Simulation summary

When Nb3ZrO8 (Pmm2) is calculated with PBEsol, the volume is 10.4 Å³ per atom.
We ran PBE on HfTiGeSi3 (C2) (+1% uniaxial strain along [100]) and found that its density of states within about 0.2 eV of the Fermi level is 0.342 states/eV per atom.
We ran PBEsol on GeSb2Te4 (R-3m) (+1% biaxial strain in the (10-10) plane) and found that its energy relative to the unstrained cell is 1.187 meV/atom and its mean in-plane stress, positive in tension is 0.680 GPa.
When L12 AuCu3 (+3% uniaxial strain along [001]) is calculated with EAM (force field), the volume is 13.1 Å³ per atom. Measurements on unstrained AuCu3 (Pm-3m) find a volume of 13.08 Å³/atom (diffraction).